crystal	space group	functional	result	experimental value
Ti₃CdN₂(101̄0)	P6₃/mmc, no. 194	DFT (r2SCAN)	work function 3.7 eV	-
Fe₅Mn₅Si₆(010)	Amm2, no. 38	DFT (r2SCAN)	work function 4.9 eV	-
Ir₃LaGe₂	P6/mmm, no. 191	r²SCAN, from the Fermi surface	mean plasma frequency 4.93 eV	-
In₂TeS₄	I4/m, no. 87	DFT (r2SCAN)	electronic permittivity by r2SCAN 6.95	-
CuPt₁₅Si₈	I4̄m2, no. 119	DFT (r2SCAN)	volume 15 Å³ per atom	-
LaNiSn	Pnma	DFT (PBEsol)	theoretical band gap 0.0 eV	band gap = 0 eV (a metal, no gap)
MgB₇	Imma, no. 74	hybrid DFT (HSE06)	volume 8 Å³ per atom	volume = 7.95 Å³/atom (293 K, diffraction)
CuY₄Te₃	Cmmm, no. 65	r²SCAN+rVV10	density 5.97 g/cm³; energy above competing phases 49 meV/atom; cohesive energy 4.83 eV/atom; states at Fermi level 0.71 per eV per atom	-